Task: estimate the HSE06+D3 result for CaBi2S4 (R-3m).
Answer: volume per atom 24 Å³/atom

Q: What does r2SCAN give for TlAgP2Se6 (P-31c)?
A: The volume per atom is 26 Å³/atom.

Task: estimate the HSE06 result for Sr3CdTa8O24 (P2).
Answer: volume per atom 13 Å³/atom

Q: What does PBE give for antifluorite Be2Si?
A: The volume per atom is 12 Å³/atom.

Q: What does r²SCAN+D4 give for IrAsTe (Pmn21)?
A: The volume per atom is 20 Å³/atom.

Task: estimate the PBE result for Rb2Au3Tl (Pmma).
Answer: volume per atom 31 Å³/atom
Experimentally, it has a volume of 28.76 Å³/atom (293 K, diffraction).

Q: What does r²SCAN+rVV10 give for RhSeCl (P63mc)?
A: The volume per atom is 21 Å³/atom.

Task: estimate the r²SCAN+rVV10 result for LiMnP (P4/nmm).
Answer: volume per atom 14 Å³/atom

Task: estimate the PBEsol result for ThFe2B2 (I4/mmm).
Answer: volume per atom 13 Å³/atom

Q: What does r2SCAN give for Ca3Mn2Fe3O12 (P1)?
A: The volume per atom is 12 Å³/atom.

Q: What does r²SCAN+rVV10 give for MnBr2·2H2O (Immm)?
A: The volume per atom is 14 Å³/atom.

Task: estimate the r²SCAN+U result for NiInF3 (Pm-3m).
Answer: volume per atom 14 Å³/atom

Task: estimate the r²SCAN+U result for Na2HgMoF4 (I4/m).
Answer: volume per atom 19 Å³/atom

Q: What does PBE give for Li4Cu2Te3 (I4/mmm)?
A: The volume per atom is 22 Å³/atom.

Q: What does r2SCAN give for CsFeSnS3 (Fmm2)?
A: The volume per atom is 29 Å³/atom.

Task: estimate the r²SCAN+U result for CuMn2F6 (Cc).
Answer: volume per atom 12 Å³/atom